Simulation summary

At the M05 level, GaBr$_{2}$I in P6$_{3}$/mmc shows a computed lowest direct bandgap of 3.742 eV.
According to r²SCAN, InMnVF6 in P312 (-3.6% uniaxial strain along [11-20]) has a mean transverse strain ε$_{trans}$ of 2.203 %.
According to PBEsol+SOC, Sb in Im-3m (at 2 gigapascals) has a volume of 25.3 Å³ per atom. Measurements on Sb (R-3m) at ambient pressure find a volume of 30.20 Å³/atom (diffraction).
At the GW (G₀W₀@PBEsol) level, Li$_{6}$TaBiO$_{8}$ in Fmm2 (uniaxially strained by -3% along [010]) shows a computed band gap of 4.33 eV.
At the PBEsol+D3 level, LiAlO$_{2}$ in P6$_{3}$/mmc shows a computed band gap of 3.84 eV.
At the PET-OMat-S (machine-learned potential) level, FePdNi$_{6}$ in P4/mmm (remark: without LO-TO splitting) shows a highest optical phonon frequency at Γ of 273 cm^-1.
According to PET-OMAD-S (machine-learned potential), Sc4ZrN5 in I4/m has an elastic stiffness c44 of 165.7 GPa, an isotropic Poisson ratio (VRH) of 0.170, a speed of sound (longitudinal, polycrystalline) of 9.226 km/s, a polycrystalline transverse sound velocity of 5.816 km/s and a Debye temperature (elastic) of 850.6 K.
According to r²SCAN, hexagonal TiB$_{2}$ (uniaxially strained by +2.4% along [11-20]) has a mean transverse strain ε$_{trans}$ of -0.301 %.
According to r²SCAN, Cs$_{2}$AgSnBr$_{5}$Cl in I4mm has an elastic stiffness c33 of 45.21 GPa, an elastic stiffness c44 of 10.66 GPa, an isotropic Poisson ratio (VRH) of 0.313, a speed of sound (longitudinal, polycrystalline) of 3.067 km/s, a polycrystalline transverse sound velocity of 1.601 km/s and a Debye temperature (elastic) of 165.0 K.
According to GW (G₀W₀@PBE), GaScO$_{3}$ in R3m has a computed band gap of 3.41 eV.
According to GGA-PBEsol, Ba$_{2}$PtNi$_{3}$ in R-3m (uniaxially strained by -1% along [0001]) has a volume of 17.9 Å³ per atom.
According to r²SCAN, FePd in R-3m (remark: doubtful: it includes the strain energy of another functional's geometry) has a total energy with respect to the CsCl structure type of -10.85 meV per atom.
According to GGA-PBEsol, Ga$_{2}$Al$_{5}$P$_{7}$ in R3m (uniaxially strained by +2% along [11-20]) has a volume of 20.6 Å³ per atom.
According to r²SCAN, rock-salt SnSe has a volume of 27.1 Å³ per atom. When SnSe (Fm-3m) is measured, the volume is 27.27 Å³/atom (diffraction).
According to HSE, BeMg$_{3}$S$_{2}$Se$_{2}$ in R3m has a volume of 22.2 Å³ per atom.
According to RPA@r2SCAN, AgBiTe$_{2}$ in R-3m (initial space group P-3m1) has a structural energy difference relative to the R-3m form of -1.51 meV per atom.
At the EV93 level, C$_{6}$H$_{5}$BrN$_{2}$ in P-1 (at 4 gigapascals) (remark: doubtful) shows a conduction-band effective mass of 2.08 m0.
According to LAK, Ba2CdSe3 in Pnma has a computed lowest direct bandgap of 2.511 eV.
At the GGA-PBEsol level, Mn5Fe in Amm2 shows a volume of 10.2 Å³ per atom.
According to PET-OMat-S+D3(BJ) (machine-learned potential), CuSiO$_{3}$ in Pmma ((001) in-plane biaxial strain of -0.8%) (remark: not the ground state) has a volume of 11.5 Å³ per atom. Experimentally, unstrained CuSiO3 (R-3) has a volume of 15.50 Å³/atom (diffraction).
According to LAK, La2TaNbN4O2 in Pm has a computed band gap of 1.69 eV.
According to PET-OMat-S (machine-learned potential), RuAu$_{4}$Cu$_{3}$ in Pmmm has a volume of 15.3 Å³ per atom.
According to HSE, Li$_{2}$HfZr$_{3}$N$_{6}$ in Cm (at 4 gigapascals) has a computed lowest direct bandgap of 2.871 eV.
According to CHGNet 0.3.0+D3(BJ) (machine-learned potential), Ag2TiWO6 in R3 (remark: without LO-TO splitting) has a highest optical phonon frequency at Γ of 724 cm^-1.
According to MACE-MPA-0 (machine-learned potential), MoW6Al in P4/mmm has a ΔE$_{f}$ of 0.06 eV/atom.
At the PET-MAD-S 1.6 (machine-learned potential) level, TaMo$_{3}$Ru$_{10}$Co$_{2}$ in I4/mmm (at 7.5 gigapascals) shows a volume of 13.3 Å³ per atom.
According to mTASK, Sn$_{2}$ZrS$_{3}$Te$_{3}$ in P3m1 (uniaxially strained by -0.8% along [11-20]) has an electronic DOS in a window of about ±0.2 eV centered on the Fermi energy of 0.147 states/eV per atom.
At the RPA@r2SCAN level, Zr$_{4}$WN$_{4}$ in I4/m shows a ΔE$_{f}$ of -1.46 eV/atom.
According to r²SCAN, CsIO$_{3}$ in R3m ((0001) in-plane biaxial strain of -2.4%) has a lowest optical phonon frequency at Γ (imaginary shown as negative) of 80.25 cm^-1.
At the GGA-PBEsol level, CdI2-type PdTe$_{2}$ shows an electronic DOS in a window of about ±0.2 eV centered on the Fermi energy of 0.496 states/eV per atom and an average Fermi velocity of 6.366 10⁵ m/s.
According to HSE, MoCr$_{4}$Al in F-43m has a volume of 12.4 Å³ per atom.
At the HSE level, SrCaSnPbTe$_{4}$ in P2/m (uniaxially strained by +3% along [010]) shows an a-axis lattice constant of 7.910 Å, a b of 4.731 Å, a lattice parameter c of 7.953 Å, a crystallographic density D$_{x}$ of 5.727 g cm⁻³, a mean distance to the closest neighbouring atom of 3.227 Å and a shortest Pb–neighbor distance in the first coordination shell of 3.291 Å.